r²SCAN gives carborundum in Pbam a magnetic moment of 0.00 μB per atom.
r2SCAN+rVV10 predicts that the (111) face of Rh2ZnSe4 in Fd-3m has a surface energy of 1.01 J/m².
a symmetry test for piezoelectricity gives BaZn2O3 in Immm a largest coupling of a longitudinal thickness vibration of 0.0 %, a largest longitudinal piezoelectric strain coefficient of 0.0 pC/N, a size of the longitudinal piezoelectric coefficient d along c of 0.0 pC/N, a largest longitudinal piezoelectric stress coefficient of 0.00 C/m², a largest transverse coefficient e31,f of a clamped film of 0.00 C/m² and a largest longitudinal piezoelectric voltage coefficient of 0.0 mV m/N.
G0W0 with spin-orbit coupling gives MgCa3Ge2Te2O14 in C2/m a calculated band gap of 4.67 eV.
r²SCAN gives ThRu4As10P2 in Imm2 a bulk modulus of 142 GPa.
r2SCAN+rVV10 gives Sn17Te7S24Cl20 in P1 a formation energy of -0.69 eV per atom.
r²SCAN predicts that W2Be2C3 in P63/mmc (temperature: 300) (remark: without scattering by electrons; metallic, and in good metals electrons carry most of the heat; the lattice part leaves out scattering by electrons, so may be too high) has a lattice thermal conductivity in its best direction at 300 K by the Boltzmann equation in r2SCAN of 117.81 W/(m K), a mean lattice thermal conductivity with one isotope of each element at 300 K by the Boltzmann equation in r2SCAN of 100.60 W/(m K), a lattice thermal conductivity along a at 300 K by the Boltzmann equation in r2SCAN of 117.81 W/(m K), a lattice thermal conductivity along b at 300 K by the Boltzmann equation in r2SCAN of 117.81 W/(m K) and a lattice thermal conductivity along c at 300 K by the Boltzmann equation in r2SCAN of 35.69 W/(m K).
r²SCAN predicts that the (310) face of rutile cobalt(IV) oxide has a surface energy of 1.57 J/m².
r2SCAN0 predicts that ReCs3O5 in P2_12_12_1 has a calculated band gap of 5.49 eV.
r2SCAN+D4 gives La2GeI2 in R-3m a volume of 38.1 Å³ per atom. As measured, it has a volume of 37.51 Å³/atom (diffraction).
r2SCAN's bands fitted to HSE06's (with spin-orbit coupling) predicts that Al3In2Sb5 in C2 (temperature: 300, bands: hse06, carriers: electrons, doping: 19) has a band gap of the bands used, in HSE06 with spin-orbit coupling of 1.30 eV.
r²SCAN predicts that Mg12GaP3N4 in P4/mmm has a volume of 14.6 Å³ per atom.
HSE06 gives Na2NiC4 in C2/m (remark: without LO-TO splitting) a highest zone-center phonon of 2035 cm⁻¹.
r²SCAN predicts that ZnHgTe2 in I-42d has a magnetic moment of 0.00 μB per atom.
r2SCANh gives AlZnON in Pna2_1 a calculated least direct gap of 3.29 eV, a density of 4.60 g/cm³ and an energy above competing phases of 19 meV/atom.
r2SCAN+rVV10 predicts that MgLa2S3 in P-3m1 has a density of 4.84 g/cm³, an energy above competing phases of 87 meV/atom, a cohesive energy of 5.37 eV/atom and a states at Fermi level of 0.26 per eV per atom.